{"formula": "orthorhombic MnFeSi8", "sg": "Cmmm", "xc": "HSE12s", "remark": "doubtful: the cell isn't fully relaxed", "theoretical bandgap [eV]": 0.00}
{"formula": "triclinic CdIn2TeSSe2", "sg": "P1", "xc": "r2SCAN meta-GGA", "average distance d_avg from Te to the 3 nearest atoms [Å]": 2.803}
{"formula": "Ag5Sn2", "sg": "P4/mmm", "xc": "DFT (PBEsol)", "D(E) averaged from about 0.2 eV below to about 0.2 eV above E_F [states/eV per atom]": 0.320}
{"formula": "monoclinic Ba2CaNbO6", "sg": "C2/m", "case": "-4.5% uniaxial strain along [100], other dimensions held", "xc": "r2SCAN meta-GGA", "lowest Γ-point phonon frequency excluding acoustic modes (imaginary reported as negative) [cm-1]": -25.20}
{"formula": "tetragonal ZnTl2Se4", "sg": "I-42m", "xc": "DFT (PBEsol)", "mean atomic volume [A^3/atom]": 27.6}
{"formula": "rhombohedral TiNbC2", "sg": "R3m", "xc": "HSE06 hybrid DFT", "D(E) averaged from about 0.2 eV below to about 0.2 eV above E_F [states/eV per atom]": 0.368, "mean magnitude of the group velocity on the Fermi surface [10⁵ m/s]": 4.195, "arithmetic mean of the Voigt and Reuss shear moduli [GPa]": 167.1, "Young's modulus (Voigt–Reuss–Hill average) [GPa]": 419.0, "elastic stiffness constant C11 [GPa]": 519.5, "elastic stiffness constant C12 [GPa]": 149.7}
{"formula": "NbAu3", "sg": "P4/nmm", "xc": "MS0", "mean atomic volume [A^3/atom]": 17.2}
{"formula": "SnGeSSe3", "sg": "P3m1", "xc": "PET-OMat-S+D3(BJ) (machine-learned potential)", "bulk modulus K [GPa]": 42}
{"formula": "rhombohedral AuAlS2", "sg": "R-3m", "xc": "PET-OMAD-S (machine-learned potential)", "remark": "without LO-TO splitting", "maximum zone-center phonon frequency (no LO-TO splitting) [cm-1]": 464}
{"formula": "hexagonal SrPtGa", "sg": "P6_3/mmc", "xc": "LDA (VWN)", "theoretical bandgap [eV]": 0.00}
{"formula": "orthorhombic Nb5Si", "sg": "Cmmm", "xc": "r2SCAN meta-GGA", "enthalpy of formation [eV/atom]": -0.22}
{"formula": "tetragonal SnHg4Se4Te", "sg": "I-4m2", "xc": "MACE-MPA-0 (machine-learned potential)", "enthalpy of formation [eV/atom]": -0.19}
{"formula": "ThCr2Si2-type SrCo2Si2", "xc": "r2SCAN meta-GGA", "remark": "without LO-TO splitting", "maximum zone-center phonon frequency (no LO-TO splitting) [cm-1]": 401}
{"formula": "trigonal BaLaAu2Sn2", "sg": "P-3m1", "xc": "MACE-MPA-0 (machine-learned potential)", "bulk modulus K [GPa]": 41}
{"formula": "tetragonal LaSbO4", "sg": "I4_1/a", "xc": "DFT (PBEsol)", "θ_D^el [K]": 301.5}
{"formula": "orthorhombic TiTa2C2", "sg": "Immm", "xc": "BEEF-vdW", "theoretical bandgap [eV]": 0.00}
{"formula": "SnSiGe3", "sg": "C2/m", "xc": "SCAN", "remark": "doubtful: it includes the strain energy of another functional's geometry", "enthalpy of formation [eV/atom]": 0.06}
{"formula": "Al2Se3", "sg": "Cm", "xc": "HSE06+D3(BJ)", "theoretical bandgap [eV]": 2.06, "experiment": "Al2Se3 (defect wurtzite, P63mc): band gap = 3.1 eV (300 K)"}
{"formula": "Ca2La2Ag2SeS5", "sg": "Cm", "xc": "WC", "theoretical minimum direct band gap [eV]": 0.842}
{"formula": "tetragonal LaMnAs", "sg": "P4/nmm", "xc": "rVV10", "bulk modulus K [GPa]": 69}
{"formula": "rhombohedral BaTiO3", "xc": "r2SCAN meta-GGA", "cell length a [Å]": 5.680, "unit-cell edge length c [Å]": 6.993, "crystal density [g/cc]": 5.946, "average nearest-neighbour interatomic distance [Å]": 2.052, "shortest Ba nearest-neighbour distance [Å]": 2.777, "longest Ba bond length in the first coordination shell [Å]": 2.926, "experiment": "a = 5.654, c = 6.953 Å (diffraction); BaTiO3 (P4mm): density = 6 g/cm³ (300 K)"}
{"formula": "monoclinic Hf3Se4Te2", "sg": "C2/m", "case": "-3% biaxial strain in the (100) plane", "xc": "DFT-LDA", "theoretical bandgap [eV]": 0.00}
{"formula": "monoclinic InGaAlP3", "sg": "Cc", "xc": "DFT (PBEsol)", "lowest Γ-point phonon frequency excluding acoustic modes (imaginary reported as negative) [cm-1]": 64.60, "mean high-frequency relative permittivity": 9.963, "n_∞ (orientational average)": 3.156}
{"formula": "SrRuGa3", "sg": "I4mm", "xc": "LAK", "mean atomic volume [A^3/atom]": 21.2}
{"formula": "trigonal SrSc2ZrO6", "sg": "P-3m1", "xc": "DFT (PBEsol)", "enthalpy of formation [eV/atom]": -3.32}
{"formula": "cubic Sr3NF3", "sg": "Pm-3m", "xc": "DFT (PBEsol)", "remark": "without LO-TO splitting", "maximum zone-center phonon frequency (no LO-TO splitting) [cm-1]": 280}
{"formula": "Li4CuNF2", "sg": "Immm", "xc": "PBEsol+SOC", "theoretical bandgap [eV]": 0.46}
{"formula": "monoclinic CaMg2Ga2N4", "sg": "Cm", "xc": "PET-OMat-S (machine-learned potential)", "enthalpy of formation [eV/atom]": -0.69}
{"formula": "Co3In2B2", "sg": "Cmmm", "xc": "OFR2", "magnetic moment [μB per atom]": 0.07}
{"formula": "rhombohedral MgCN2", "sg": "R-3m", "case": "-1% uniaxial strain along [0001]", "xc": "G0W0+BSE", "binding energy E_bind of the lowest momentum-direct exciton [eV]": 1.308, "n_BSE(589 nm)": 1.828}
{"formula": "trigonal AlB7N8", "sg": "P3m1", "case": "+1% biaxial strain in the (0001) plane", "xc": "HSE06+BSE", "binding energy E_bind of the lowest momentum-direct exciton [eV]": 0.816, "lowest bright exciton energy [eV]": 5.495, "n_BSE(589 nm)": 2.155}
{"formula": "KTaO3", "sg": "Pm-3m", "case": "started as P4mm", "xc": "r2SCAN meta-GGA", "remark": "doubtful: the cell's symmetry or starting geometry may have kept it from a lower structure; without LO-TO splitting", "maximum zone-center phonon frequency (no LO-TO splitting) [cm-1]": 531, "experiment": "highest zone-centre phonon = 546 cm⁻¹ (single crystal, 300 K, hyper-Raman scattering)"}